Simulation summary

In the lab, Bi (R-3m) shows a C44 of 11.23 GPa (single crystal, 298 K, adiabatic), a Poisson's ratio of 0.33 (293 K, isotropic solid), a longitudinal speed of sound of 2200 m/s, or 2.2 km/s (polycrystal) and a transverse speed of sound of 1.1 km/s (polycrystal, 293 K). Within DFT-PBE, rhombohedral elemental bismuth in R-3m, No. 166 is found to have a c44 of 6.15 GPa, an orientationally averaged unscreened plasma frequency of 2.197 eV, an unscreened plasma energy in the basal plane of 2.355 eV, a polycrystalline Poisson's ratio ν (Hill average) of 0.337, a polycrystalline longitudinal sound velocity of 2.163 km/s and a transverse elastic wave velocity in the polycrystal of 1.072 km/s. In the lab, Re (P63/mmc) shows a Poisson's ratio of 0.26 (polycrystal, 298 K), a transverse speed of sound of 2.89 km/s (ultrasonic) and a Debye temperature of 416 K (low temperature). In the lab, Re (hcp, P63/mmc) shows a longitudinal speed of sound of 5360 m/s (293 K). Re in Fm-3m was studied in rSCAN, where its c44 equals 219.9 GPa, its polycrystalline Poisson's ratio ν (Hill average) equals 0.297, its polycrystalline longitudinal sound velocity equals 5.530 km/s, its transverse elastic wave velocity in the polycrystal equals 2.970 km/s and its elastic-constant Debye temperature TD equals 402.8 K. Experimentally, InSb (F-43m) has a Poisson's ratio of 0.298 (isotropic average of measured elastic constants), a Knoop hardness of 2.16 GPa, a longitudinal speed of sound of 3.7 km/s, a transverse speed of sound of 1.91 km/s (293 K) and a Debye temperature of 200 K (calorimetric, limit at 0 K). Within PET-OMat-S+D3(BJ) (machine-learned potential), wurtzite indium monoantimonide in P63mc, No. 186 is found to have a c44 of 13.55 GPa, a polycrystalline Poisson's ratio ν (Hill average) of 0.307, an empirically estimated Vickers hardness of 2.520 GPa, a polycrystalline longitudinal sound velocity of 3.274 km/s, a transverse elastic wave velocity in the polycrystal of 1.728 km/s and an elastic-constant Debye temperature TD of 175.6 K. Al2NP in R3m, No. 160 was studied in DFT-PBEsol (remark: doubtful: the k-mesh, or the interpolation on it, may be too coarse), where its c44 equals 45.51 GPa. In experiments on Ta (Im-3m), the C44 is 82 GPa (bcc). Ta in Im-3m was studied in DFT-r2SCAN, where its c44 equals 79.42 GPa. Hf5ZrC2N4 in P-3m1, No. 164 was studied in MACE-MPA-0 (machine-learned potential), where its c44 equals 166.7 GPa. InGaAlP3 in P3m1 (on the lattice of InGaAlAs3) was studied in PET-OMat-S (machine-learned potential), where its c44 equals 33.24 GPa, its polycrystalline Poisson's ratio ν (Hill average) equals 0.138, its polycrystalline longitudinal sound velocity equals 5.125 km/s, its transverse elastic wave velocity in the polycrystal equals 3.321 km/s and its elastic-constant Debye temperature TD equals 368.1 K. Within MACE-MPA-0 (machine-learned potential), Pb2SnTiO6 in P4mm is found to have a c44 of 17.84 GPa, a polycrystalline Poisson's ratio ν (Hill average) of 0.318, a polycrystalline longitudinal sound velocity of 3.935 km/s, a transverse elastic wave velocity in the polycrystal of 2.033 km/s and an elastic-constant Debye temperature TD of 276.0 K. Cs2CdF2Cl2 in P4/mmm, No. 123 was studied in PET-MAD-S 1.6+D3(BJ) (machine-learned potential), where its c44 equals 0.46 GPa and its polycrystalline Poisson's ratio ν (Hill average) equals 0.373. ordered Ga0.5Al0.5Ru in Fm-3m, No. 225 (constrained to the GaNi2Al lattice) was studied in DFT-PBEsol, where its c44 equals 205.4 GPa, its polycrystalline Poisson's ratio ν (Hill average) equals 0.309, its polycrystalline longitudinal sound velocity equals 7.505 km/s, its transverse elastic wave velocity in the polycrystal equals 3.943 km/s and its elastic-constant Debye temperature TD equals 577.2 K. Ta3W3Al2C4 in P-3m1, No. 164 was studied in PET-OMat-S (machine-learned potential), where its c44 equals 147.7 GPa. Within PET-MAD-S 1.6 (machine-learned potential), CaH2 in P42/mnm is found to have a c44 of 27.36 GPa and a polycrystalline Poisson's ratio ν (Hill average) of 0.245. Within MACE-MPA-0 (machine-learned potential), ScBi2GaO6 in R-3, No. 148 is found to have a c44 of 40.77 GPa, a polycrystalline Poisson's ratio ν (Hill average) of 0.255, a polycrystalline longitudinal sound velocity of 4.679 km/s, a transverse elastic wave velocity in the polycrystal of 2.685 km/s and an elastic-constant Debye temperature TD of 373.9 K. Li4PCl in R-3m was studied in PET-OMat-S (machine-learned potential), where its c44 equals 9.60 GPa. In the lab, Ir (Fm-3m) shows a C44 of 256 GPa (single crystal, 300 K), a Poisson's ratio of 0.26, a longitudinal speed of sound of 5380 m/s, or 5.38 km/s (fcc, 293 K), a transverse speed of sound of 3.29 km/s (polycrystal) and a Debye temperature of 410 K (fcc). Within DFT-PBE, Ir (iridium) is found to have a c44 of 256.8 GPa, a polycrystalline Poisson's ratio ν (Hill average) of 0.238, a polycrystalline longitudinal sound velocity of 5.410 km/s, a transverse elastic wave velocity in the polycrystal of 3.172 km/s and an elastic-constant Debye temperature TD of 429.4 K. Within MACE-MPA-0 (machine-learned potential), B5NP4 in R3m, No. 160 is found to have a c44 of 85.19 GPa, a polycrystalline Poisson's ratio ν (Hill average) of 0.283, an empirically estimated Vickers hardness of 13.21 GPa, a polycrystalline longitudinal sound velocity of 9.762 km/s, a transverse elastic wave velocity in the polycrystal of 5.369 km/s and an elastic-constant Debye temperature TD of 813.6 K.